First-principles data

NiAs-type BaO in P63/mmc, -2% biaxial strain in the (11-20) plane / sX-LDA / calculated band gap: 3.51 eV; vs lab value: unstrained BaO (Fm-3m): band gap = 4.2 eV (single crystal)
monoclinic ZnCd2MgSe4 in Pm, pressure: 1 GPa / TASK / calculated band gap: 2.71 eV
cubic PtTl2F6 in Fm-3m, fixed Cs2PtF6 cell / HSE12s / calculated band gap: 4.96 eV
Si4GeSn3 in R3 / LAK / calculated band gap: 0.00 eV
monoclinic AgMgS2O6 in C2/m / HSE06 / calculated band gap: 0.00 eV
monoclinic Cd3MgCa2Sb4 in Cm / HSE06@PBE / calculated band gap: 0.92 eV
orthorhombic CuRu3Ti4 in Pmmm / r²SCAN / calculated band gap: 0.00 eV
cubic BiAgLiNa in F-43m, fixed NaLiAgSb cell / PBEsol / calculated band gap: 0.00 eV
rock-salt mercuric oxide in Fm-3m / HSE06 / calculated band gap: 0.00 eV; vs lab value: HgO (Pnma): band gap = 1.9 eV (powder)
orthorhombic CuScBaSe3 in Cmcm, fixed BaScCuS3 cell / r²SCAN / calculated band gap: 0.65 eV
BeCdSn2Sb2As2 in Fmm2 / HSE06 / calculated band gap: 0.00 eV
tetragonal MoGeSi in P4/mmm / HISS+SOC / calculated band gap: 0.00 eV
rhombohedral Ni3IrY2 in R-3m / PBEsol+DMFT / calculated band gap: 0.00 eV
Ge4SSeTe2 in R3m / PBEsol / calculated band gap: 0.35 eV
tetragonal Ru2BaP2 in I4/mmm / TM / calculated band gap: 0.00 eV
trigonal SnZrS3Se in P3m1 / DD-r2SCANH / calculated band gap: 1.65 eV
rhombohedral Si2Te3 (silicon telluride) in R-3m, fixed Ge2Te3 cell / rVV10 / calculated band gap: 0.00 eV; vs lab value: unstrained Si2Te3 (hexagonal, P-31c): band gap = 1.89 eV
orthorhombic In4S4TeSe in Imm2, sheared by +4.5% between the [010] and [001] axes / LDA / calculated band gap: 1.32 eV
SrSnO3 in Cmcm / HSE06 / calculated band gap: 4.07 eV; vs lab value: SrSnO3 (perovskite, Pnma): optical gap = 4.06 eV
tetragonal AlIn2NAs2 in I-4m2 / MS1 / calculated band gap: 0.00 eV
monoclinic Zn3CdSe2Te2 in Cm / PBEsol / calculated band gap: 0.57 eV
monoclinic Zn2Mg2Sr in C2/m / WC / calculated band gap: 0.00 eV
tetragonal PtSiP2 in P-4m2 / LDA / calculated band gap: 0.00 eV
tetragonal HgNa2Se2 in I4/mmm, (001)-plane biaxial strain: -0.8% / optB88-vdW / calculated band gap: 1.01 eV